{"compound": "AlPSSe3", "space_group": "P1", "system": "Sb substituting for S, 1 in 8", "method": "hybrid DFT (HSE06)", "theoretical max. energy gap near EF [eV]": 1.414, "theoretical occupied-unoccupied gap [eV]": 1.414, "total spin magnetic moment of the cell [μ_B]": 1, "maximum site-projected spin moment [μ_B]": 0.319}
{"compound": "thortveitite-type Sc2Ge2O7", "space_group": "C2/m", "method": "DD-RSH-CAM", "theoretical max. energy gap near EF [eV]": 8.155, "theoretical occupied-unoccupied gap [eV]": 8.155}
{"compound": "6H-ZnS", "space_group": "P63mc", "method": "CAM-B3LYP", "theoretical max. energy gap near EF [eV]": 6.040, "theoretical occupied-unoccupied gap [eV]": 6.040, "experiment": "band gap 3.84 eV (6H)"}
{"compound": "chalcopyrite CuInSe2", "space_group": "I-42d", "method": "HSEsol", "theoretical max. energy gap near EF [eV]": 0.801, "theoretical occupied-unoccupied gap [eV]": 0.801, "experiment": "band gap 1.0 eV (chalcopyrite, 298 K)"}
{"compound": "Cu2ZnSnSSe3", "space_group": "P1", "system": "Pb_Sn, 1 in 4", "method": "hybrid DFT (HSE06)", "remark": "doubtful", "theoretical max. energy gap near EF [eV]": 0.365, "experiment": "Cu2ZnSn(S0.25Se0.75)4 (alloy, kesterite, I-4): optical gap 1.1 eV (film, solar cell absorber, S/(S+Se) ratio by EDS, external quantum efficiency)"}
{"compound": "Sr2PbO4-type cadmium orthostannate", "method": "DFT (LDA)", "theoretical max. energy gap near EF [eV]": 0.489, "theoretical occupied-unoccupied gap [eV]": 0.489}
{"compound": "SnGe2Si13", "space_group": "Cm", "method": "hybrid DFT (HSE06)", "theoretical max. energy gap near EF [eV]": 0.691, "theoretical occupied-unoccupied gap [eV]": 0.691}
{"compound": "MgV4O10", "space_group": "P-1", "system": "neutral V vacancy (4-fold site), 30-atom cell", "method": "B3LYP", "theoretical max. energy gap near EF [eV]": 3.144, "theoretical occupied-unoccupied gap [eV]": 3.144, "total spin magnetic moment of the cell [μ_B]": 1, "maximum site-projected spin moment [μ_B]": 0.689}
{"compound": "ordered Mg0.5Cd0.5S", "space_group": "P3m1", "system": "Vac_Mg[0] (site 1 of 3), 48-atom cell", "method": "hybrid DFT (HSE06)", "theoretical max. energy gap near EF [eV]": 1.826, "theoretical occupied-unoccupied gap [eV]": 0.707, "total spin magnetic moment of the cell [μ_B]": 2, "maximum site-projected spin moment [μ_B]": 0.393}
{"compound": "ordered Cd0.25Zn0.75Te", "space_group": "P-4m2", "system": "Bi_Te (next to 2 Cd and 2 Zn), 1 in 16", "method": "DFT (LDA)", "theoretical max. energy gap near EF [eV]": 0.359, "theoretical occupied-unoccupied gap [eV]": 0.000}
{"compound": "H4MnPO5F", "space_group": "P-1", "system": "Vac_H[0] (site 3 of 4), 24-atom cell", "method": "N12-SX", "remark": "doubtful", "theoretical max. energy gap near EF [eV]": 2.366}
{"compound": "BaB2PbO6", "space_group": "R-3", "system": "N_O, 1 in 24", "method": "hybrid DFT (HSE06)", "theoretical max. energy gap near EF [eV]": 3.049, "theoretical occupied-unoccupied gap [eV]": 3.049, "total spin magnetic moment of the cell [μ_B]": 1, "maximum site-projected spin moment [μ_B]": 0.528}
{"compound": "CsKCd2Sb2", "space_group": "P-3m1", "method": "CAM-B3LYP", "theoretical max. energy gap near EF [eV]": 2.917, "theoretical occupied-unoccupied gap [eV]": 2.917}
{"compound": "Zn8S5Se2Te", "space_group": "P3m1", "method": "sX-LDA", "theoretical max. energy gap near EF [eV]": 0.870, "theoretical occupied-unoccupied gap [eV]": 0.870}
{"compound": "NbBr2I2", "space_group": "Immm", "method": "HSE06+SOC", "theoretical max. energy gap near EF [eV]": 1.724, "theoretical occupied-unoccupied gap [eV]": 1.724}
{"compound": "HfZrSn2S8", "space_group": "C2/m", "method": "vdW-DF3-opt1", "theoretical max. energy gap near EF [eV]": 0.271, "theoretical occupied-unoccupied gap [eV]": 0.271}
{"compound": "B2CS", "space_group": "I-42d", "system": "In substituting for B, 1 in 32", "method": "DFT (r2SCAN)", "theoretical max. energy gap near EF [eV]": 1.452, "theoretical occupied-unoccupied gap [eV]": 1.452}
{"compound": "wolframite-type nickel(II) tungstate", "system": "Cl_O (next to 1 Ni and 2 W), 1 in 16", "method": "hybrid DFT (HSE06)", "remark": "not the ground state", "theoretical max. energy gap near EF [eV]": 2.309, "theoretical occupied-unoccupied gap [eV]": 1.104, "total spin magnetic moment of the cell [μ_B]": 7, "maximum site-projected spin moment [μ_B]": 1.748, "experiment": "undoped NiWO4 (wolframite, P2/c): band gap 2.97 eV"}
{"compound": "CsYZnTe3", "space_group": "Cmcm", "system": "Ni_Zn, 1 in 6", "method": "hybrid DFT (HSE06)", "remark": "doubtful", "theoretical max. energy gap near EF [eV]": 1.296}
{"compound": "In2Al3PAs4", "space_group": "P1", "system": "Si_P, 1 in 4", "method": "hybrid DFT (HSE06)", "theoretical max. energy gap near EF [eV]": 1.777, "theoretical occupied-unoccupied gap [eV]": 0.000}
{"compound": "InAl3B2As6", "space_group": "P1", "method": "M05-2X", "theoretical max. energy gap near EF [eV]": 2.816, "theoretical occupied-unoccupied gap [eV]": 2.816}
{"compound": "Ga3Al4P6As", "space_group": "Cm", "system": "Vac_Al[0] (site 1 of 4), 28-atom cell", "method": "hybrid DFT (HSE06)", "remark": "doubtful: the moment doesn't fit the electron count, so bands are partly filled on this k-mesh", "theoretical max. energy gap near EF [eV]": 1.136, "theoretical occupied-unoccupied gap [eV]": 0.000, "total spin magnetic moment of the cell [μ_B]": 2, "maximum site-projected spin moment [μ_B]": 0.430}
{"compound": "germanium(IV) nitride", "space_group": "I41/amd", "method": "N12-SX", "theoretical max. energy gap near EF [eV]": 3.601, "theoretical occupied-unoccupied gap [eV]": 3.601}
{"compound": "Rb3NaMo2O8", "space_group": "P-3m1", "system": "W_Mo, 1 in 6", "method": "DFT (PBEsol)", "theoretical max. energy gap near EF [eV]": 4.606, "theoretical occupied-unoccupied gap [eV]": 4.606, "experiment": "undoped Rb3NaMo2O8 (P-3m1): optical gap 4.84 eV (UV-vis-NIR diffuse reflectance edge)"}